r2SCAN meta-GGA gives LiCl$_2$ in P$\bar{1}$, triclinic (remark: doubtful) a volume per atom of 23.7 Å³ per atom. r2SCAN meta-GGA gives ordered In$_{0.25}$Al$_{0.75}$Sb in Pmm2, orthorhombic (+1.6% uniaxial strain along [100]) a volume per atom of 31.0 Å³ per atom. r2SCAN meta-GGA predicts that Ge in I4/mmm, tetragonal has a volume per atom of 18.7 Å³ per atom. Experiment gives Ge (Fd-3m) a volume of 22.64 Å³/atom (298 K, diffraction). r2SCAN meta-GGA predicts that V$_2$MnIr$_2$Ru in I4mm, tetragonal (remark: doubtful: it relaxed to a cell whose proportions differ from the given one's by over 8%) has a volume per atom of 13.9 Å³ per atom.